Formula, Symmetry, System, Functional, Remark, Result, experimental value
HfO8TiZr2, "P-1, No. 2", -, AM05, -, calculated bandgap 2.46 eV, -
MgSiO3, C2/m, "(100) surface, 18.8 Å film", PBE+D4, -, VBM depth below vacuum 7.70 eV, -
rutile VO2, P42/mnm, "(100) surface, 9.1 Å film", GGA-PBEsol, -, "near-Fermi-level density of states (DOS, window half-width ≈ 0.2 eV) 0.415 states/eV per atom; spin polarization P close to the Fermi level 90.55 %; largest local spin magnetic moment μ_spin 1.315 μB", -
Cd5HgS6, "Cm, No. 8", "(010)-oriented surface, 12.6 Å film", DFT-LDA, doubtful: it includes the strain energy of another functional's geometry, surface energy γ 0.57 J/m2, -
GeSi, "R-3m, No. 166", "(0001)-oriented surface, 19.4 Å film, hydrogen-capped", PBE0@PBE, -, VBM depth below vacuum 5.19 eV, -
Ag2Mg, "Immm, No. 71", "(001)-oriented surface, 4.4 Å film", PET-OMAD-S (machine-learned potential), -, surface energy γ 1.27 J/m2, -
Si6Ta2W, -, "(001)-oriented film, about 13 Å thick ({0001} on the underlying hexagonal axes), with Hf for the outermost Ta", RPBE, -, "near-Fermi-level density of states (DOS, window half-width ≈ 0.2 eV) 0.432 states/eV per atom", -
TaMo, Cmmm, "W substituting for Ta, 1 in 16", GGA-PBEsol, -, a 3.197 Å; unit-cell parameter b 4.593 Å; cell parameter along the c axis 4.441 Å; avg. dopant–NN distance (8 neighbors) 2.747 Å; ΔV_atom/V_atom -0.337 %, -
As2Se3, C2/m, -, PBE+D3(BJ), -, "a 13.24 Å; unit-cell parameter b 3.748 Å; cell parameter along the c axis 9.278 Å; density ρ 5.610 g/cm^3; average nearest-neighbour interatomic distance 2.538 Å; ∠(a, c) of the conventional cell 96.00 °", "a = 13.37, b = 3.73, c = 9.31 Å (powder, diffraction, on the paper's own axes); As2Se3 (amorphous): density 4.65 g/cm³"
BiSbS3, P21/m, "sheet, 1 layer", PBEsol+D3(BJ), -, VBM depth below vacuum 5.95 eV, -
AlO6Sc2Y, "R3, No. 146", -, DFT-LDA, doubtful, harmonic mean of the directional hole effective masses 2.262 mₑ, -
Cd2P2Sr, -, "(0001)-oriented film, about 15 Å thick (on the ordered crystal's own axes)", GGA-PBE, -, VBM depth below vacuum 4.19 eV, -
AsCdPS6Zn, "P1, No. 1", -, r2SCAN+rVV10, doubtful: it includes the strain energy of another functional's geometry, excess enthalpy over a mechanical mixture of C2 CdZnP2S6 and C2 CdZnAs2S6 3.016 meV/atom, -
Ca3CdO4, P4/mmm, -, GGA-PBEsol, -, ΔHf -2.56 eV atom⁻¹, -
Ba2F2GaO4Sc, "I4/mmm, No. 139", -, DFT-LDA, -, G_Hill 81.00 GPa; Young's modulus E in the Hill approximation 205.0 GPa; highest zone-center phonon frequency of the computed cell 706.6 cm^-1; excess enthalpy over a mechanical mixture of P4/mmm BaGaO2F and P4/mmm BaScO2F -26.19 meV/atom; Poisson's ratio (Voigt–Reuss–Hill average) 0.266; vL (polycrystal) 6.364 km/s, -
Hf2O10Zr3, "I4/mmm, No. 139", "nitrogen replacing oxygen (N_O) (site 3 of 3), 10% N", AM05, "doubtful: the moment doesn't fit the electron count, so bands are partly filled on this k-mesh", total spin magnetic moment of the cell 0.714 μB; largest local spin magnetic moment μ_spin 0.425 μB, -